DFT results

Q: What does DFT (r2SCAN) give for Te substituting for Se in Mg3ZnSe4 in P-43m (1 in 16)?
A: The a is 5.908 Å, the ⟨d⟩ from the doped site to its 4 NNs is 2.714 Å and the atomic volume change ΔΩ/Ω0 is 1.575 %.

Task: estimate the DFT (r2SCAN) result for germanium substituting for silicon (Ge_{Si}) in wurtzite-kesterite copper zinc silicon sulfide (1 in every 4 substituted).
Answer: a 6.126 Å, lattice parameter b 6.389 Å, unit-cell parameter c 9.601 Å, ⟨d⟩ from the doped site to its 4 NNs 2.242 Å and atomic volume change ΔΩ/Ω0 0.864 %

Task: estimate the hybrid DFT (HSE06) result for a neutral missing sulfur atom (V_{S}) in orthorhombic SnAu2Cs2S4 in Fddd, orthorhombic (36-atom supercell, referenced to the pure elements) (remark: doubtful: it includes the strain energy of another functional's geometry).
Answer: formation energy 1.50 eV

Task: estimate the DFT (r2SCAN) result for carbon substituting for sulfur (C_{S}) (4-fold site) in hexagonal trivanadium tetrasulfide in P6_3/m, hexagonal (1 in every 16 substituted).
Answer: ΔE_sub 3.19 eV

Task: estimate the DFT (LDA) result for sulfur substituting for selenium (S_{Se}) in tetragonal GaZrSe in P4/nmm, tetragonal (1 in every 8 substituted) (remark: doubtful: it includes the strain energy of another functional's geometry).
Answer: ΔE_sub -0.55 eV

Task: estimate the DFT (r2SCAN) result for tellurium substituting for arsenic (Te_{As}) in tetragonal BaGe2As2 in P4_2mc, tetragonal (1 in every 16 substituted).
Answer: calculated largest energy gap near the Fermi level 0.411 eV and calculated electronic gap between occupied and empty levels 0.000 eV

Task: estimate the DFT (r2SCAN) result for VLuO3 perovskite(100) (t_film = 11.1 Å).
Answer: E_surf 1.58 J/m2

Task: estimate the r2SCAN+rVV10 result for orthorhombic Cr3V(001) in Cmcm, orthorhombic (t_film = 4.0 Å).
Answer: E_surf 3.69 J/m2

Q: What does DFT (PBEsol) give for a neutral Mn vacancy (next to 4 Fe and 8 Ni) in Mn2Fe3Ni3 in P4mm (32-atom cell) (remark: doubtful)?
A: The density of electronic states g(E) within roughly 0.4 eV on either side of the Fermi level is 1.116 states/eV per atom and the spin polarization ratio near the Fermi energy is -33.00 %.

Q: What does r2SCAN+rVV10 give for a free-standing 2D crystal of monoclinic InPtF6 in C2/m, monoclinic (1 ML)?
A: The work function is 6.30 eV.

Task: estimate the hybrid DFT (HSE06) result for monoclinic ordered In0.5GaAl0.5S3(001) in C2/c, monoclinic (t_film = 12.4 Å).
Answer: ionization potential 7.06 eV

Q: What does DFT (r2SCAN) give for the (0001) surface of VRh3 in P63/mmc (12.8 Å film)?
A: The density of electronic states g(E) within roughly 0.2 eV on either side of the Fermi level is 1.022 states/eV per atom.

Q: What does hybrid DFT (HSE06) give for rhodium substituting for gallium (Rh_{Ga}) in rhombohedral gallium(II) sulfide in R-3m, rhombohedral (1 in every 14 substituted)?
A: The calculated largest energy gap near the Fermi level is 1.438 eV, the calculated electronic gap between occupied and empty levels is 1.438 eV, the total spin moment per cell is 2 μ_B and the largest atomic spin magnetic moment is 1.217 μ_B.
Measurements on GaS (3-layer polytype, R-3m) find a band gap of 2.55 eV (film, room-temperature photoluminescence).

Task: estimate the vdW-DF2 result for a neutral Mg vacancy in MgGa2 in Fd-3m (48-atom cell) (remark: doubtful).
Answer: density of electronic states g(E) within roughly 0.4 eV on either side of the Fermi level 0.546 states/eV per atom

Task: estimate the PBEsol+DMFT result for a neutral cobalt-on-titanium antisite (Co_{Ti}) (site 2 of 2) in tetragonal ordered TiMnCoGa0.5Al0.5 in P-4m2, tetragonal (supercell size: 32 atoms).
Answer: highest long-lived on-site d-electron moment in the paramagnetic (PM) phase 2.107 μ_B and maximum instantaneous local moment of a d shell 2.732 μ_B

Q: What does r2SCAN+SOC give for zinc substituting for aluminum (Zn_{Al}) (14-fold site) in orthorhombic Al2CuIr in Cmme, orthorhombic (1 in every 24 substituted)?
A: The density of electronic states g(E) within roughly 0.4 eV on either side of the Fermi level is 0.056 states/eV per atom.

Task: estimate the DFT (PBEsol) result for orthorhombic Sn2GaAu2 in Cmc2_1, orthorhombic.
Answer: density of electronic states g(E) within roughly 0.2 eV on either side of the Fermi level 0.251 states/eV per atom, G_Hill 18.84 GPa, Hill-averaged Young's modulus 51.93 GPa, isotropic Poisson ratio (VRH) 0.379, polycrystalline longitudinal sound velocity 3.128 km/s and isotropic aggregate VS 1.383 km/s

Task: estimate the DFT (PBEsol) result for neutral boron in an interstitial position (B_{i}) in monoclinic ordered Hf0.5Ti0.5MoN in Pm, monoclinic (supercell size: 24 atoms).
Answer: density of electronic states g(E) within roughly 0.4 eV on either side of the Fermi level 0.466 states/eV per atom

Q: What does mBEEF give for monoclinic Al3Ga2Ag in C2/m, monoclinic (remark: doubtful)?
A: The density of electronic states g(E) within roughly 0.4 eV on either side of the Fermi level is 0.378 states/eV per atom.

Task: estimate the DFT (PBEsol) result for magnesium substituting for cobalt (Mg_{Co}) in L21 Co2FeGe (with 12.5% magnesium).
Answer: density of electronic states g(E) within roughly 0.4 eV on either side of the Fermi level 1.029 states/eV per atom, spin polarization ratio near the Fermi energy -60.03 %, total spin moment per cell 19.6 μ_B and largest atomic spin magnetic moment 2.701 μ_B

Q: What does r2SCAN+rVV10 give for a neutral missing tellurium atom (Va_{Te}) (site 4 of 5) in triclinic VMo3S3Te5 in P1, triclinic (supercell size: 24 atoms) (remark: doubtful: the average over energy may be far from the value at the Fermi level itself, and can even change the other way)?
A: The density of electronic states g(E) within roughly 0.4 eV on either side of the Fermi level is 0.245 states/eV per atom.

Task: estimate the PET-OMat-S (machine-learned potential) result for triclinic ordered In2Si0.5Ge0.5S5 in P1, triclinic.
Answer: G_Hill 10.98 GPa, Hill-averaged Young's modulus 27.06 GPa, highest phonon frequency at q = 0 for the cell used in the calculation 553.1 cm⁻¹, enthalpy of mixing ΔH_mix from the P1 end members In2GeS5 and In2SiS5 0.090 meV per atom, isotropic Poisson ratio (VRH) 0.233 and polycrystalline longitudinal sound velocity 3.178 km/s

Task: estimate the DFT (r2SCAN) result for tantalum substituting for titanium (Ta_{Ti}) in hexagonal GaPtTi in P6_3/mmc, hexagonal (1 in every 12 substituted).
Answer: ΔE_sub 0.87 eV

Q: What does mBEEF give for monoclinic In3AlScYTe6 in C2, monoclinic?
A: The cell volume per atom is 31.7 Å^3/atom.